DFT results

r²SCAN run on BiSr₄Te₂Br (I4/mmm) (remark: doubtful) finished: electron effective mass m* = 0.37 m_e
SevenNet-0 (machine-learned potential) run on TaLiO₂ (P6₃/mmc) (remark: without LO-TO splitting) finished: highest phonon wavenumber at q = 0 (without LO–TO splitting) = 713 cm-1
r²SCAN run on Mo₂NbSe₄Te₂ (Cm) finished: calculated band-gap energy = 0.00 eV
HSE run on trirutile zinc tantalate, Na_Ta center, substituted fraction x = 1/8 (remark: doubtful: it includes the strain energy of another functional's geometry) finished: ΔE_sub = 14.60 eV
vdW-DF-C09 run on AlPt₃Fe₂ (Cmmm) finished: net magnetic moment μ = 1.08 Bohr magnetons per atom
OFR2 run on YCaO₄ (Cm), P_O center (site 2 of 4), 25% P-doped finished: DOS near E_F (about ±0.4 eV) = 0.303 states/eV per atom
HISS run on Fe₃Mn₅Nb₈ (Pm-3m) finished: DOS near E_F (about ±0.4 eV) = 0.375 states/eV per atom, spin polarization near the Fermi level = 31.42 %, highest spin moment of any atom = 2.466 μ_B
PET-OMat-S (machine-learned potential) run on InLiSi₂O₆ pyroxene, Ga_Si center, substituted fraction x = 1/8 finished: ΔE_sub = 4.74 eV
r²SCAN run on AlGaTi(001) surface (I4₁/amd), 6.0 Å thick layer finished: DOS near E_F (about ±0.2 eV) = 0.459 states/eV per atom
GGA-PBEsol run on AlNi₂Ti₂ (P4/mbm) finished: DOS near E_F (about ±0.2 eV) = 0.650 states/eV per atom, G_Hill = 73.03 GPa, Young's modulus (Voigt–Reuss–Hill average) = 190.5 GPa, elastic constant C11 = 248.6 GPa, elastic constant C12 = 127.5 GPa, elastic constant C13 = 118.4 GPa
HSE run on TaZrHfSe₆, V_Hf⁰ center in a sheet, supercell size: 36 atoms, reference: pure elements (remark: doubtful: it includes the strain energy of another functional's geometry) finished: energy of formation = 3.88 eV
GGA-PBEsol run on Hg₂CdSe₃ (Cc) finished: volume per atom = 28.6 Å³/atom
r²SCAN run on V₂TaTiO₆ (R3), Ti_V⁰ center (site 2 of 2), supercell size: 40 atoms, reference: pure elements (remark: doubtful) finished: energy of formation = -1.06 eV
GGA-PBEsol run on Ni₅Pd(10-10) surface (P-62m), 3.8 Å thick layer finished: electron work function = 4.56 eV
GGA-PBEsol run on ZnMgSrGe₂(100) surface (I-4m2), 4.4 Å thick layer finished: surface energy = 0.84 J m⁻²
vdW-DF3-opt2 run on Zr4TaC4 (I4/m), (100) surface, 14.5 Å film finished: DOS near E_F (about ±0.2 eV) = 0.490 states/eV per atom
PET-OMat-S (machine-learned potential) run on La₈Si₅As (I-4), V_Si⁰ center (site 1 of 2), supercell size: 28 atoms, reference: pure elements finished: energy of formation = 1.73 eV
BEEF-vdW run on InCu₃Au₄ (C2/m), Cu_Au⁰ center, simulation box of 32 atoms finished: DOS near E_F (about ±0.4 eV) = 0.301 states/eV per atom
PET-OMat-S (machine-learned potential) run on Ni₃Fe₄(11-20) surface (R3m), 4.9 Å thick layer finished: surface energy = 2.36 J m⁻²
r²SCAN run on GaCuSiSe₄ (I-4), Liᵢ⁰ center, simulation box of 35 atoms finished: largest atomic shift in the host crystal = 0.163 Å
DSH run on WMg₃O₆ (P2₁/c) finished: calculated largest gap near E_F = 5.897 eV, calculated gap between the highest occupied and lowest unoccupied levels = 5.897 eV
WC+SOC run on ordered In₀.₇₅Ga₀.₂₅P (Pm-3m) finished: calculated band-gap energy = 0.00 eV; vs experiment: In0.75Ga0.25P (P63mc): band gap 1.6 eV (nanostructure, 10 K, photoluminescence assigned to band-to-band emission)
r²SCAN run on NbGeAs(100) surface (P4/nmm), 10.7 Å thick layer finished: surface energy = 1.61 J m⁻²
BLYP run on Ti₄P₃ (I-43d), Se_P center, substituted fraction x = 1/12 (remark: doubtful: it includes the strain energy of another functional's geometry) finished: ΔE_sub = 0.80 eV
WC run on WBa₂O₃F₄ (Cc), H_O center (site 2 of 3), substituted fraction x = 1/12 finished: net μ_spin per cell = 1 μ_B, highest spin moment of any atom = 0.662 μ_B
HSE run on MgCaSrP₂(110) surface (Cmc2₁), 8.2 Å thick layer finished: nearest-neighbor distance averaged over all atoms = 2.642 Å, distance between the top and bottom atomic planes of the slab = 7.503 Å, separation of the closest pair of atoms = 2.464 Å
r²SCAN run on ScLa₂(10-10) surface (R32), 3.6 Å thick layer finished: DOS near E_F (about ±0.2 eV) = 2.228 states/eV per atom
r²SCAN run on ordered Zr₀.₅Ti₀.₅Pd(110) surface (P4/mmm), 13.0 Å thick layer finished: surface energy = 1.62 J m⁻²
r²SCAN run on Ni₈RhIrW₂ (P-4m2) finished: ρ_calc = 13.46 g/cm³, nearest-neighbor distance averaged over all atoms = 2.441 Å, average distance between Rh and its 16 nearest neighbours = 2.741 Å, average distance between Ir and its 16 nearest neighbours = 2.739 Å
v2-sregTM run on PdPt₂Te₆, (11-20)-oriented film, film thickness ca. 10 Å, Miller–Bravais indices {10-10} in the hexagonal parent, Se substitution at the outermost Te positions finished: electron work function = 5.37 eV
PET-OMAD-S (machine-learned potential) run on Ti2MoC2Si (P63mc), neutral C vacancy (next to 6 Ti), 48-atom cell, from the pure elements finished: energy of formation = 2.07 eV
r²SCAN run on InRhZrMg(110) surface (F-43m), 11.6 Å thick layer finished: nearest-neighbor distance averaged over all atoms = 2.719 Å, distance between the top and bottom atomic planes of the slab = 11.22 Å, separation of the closest pair of atoms = 2.582 Å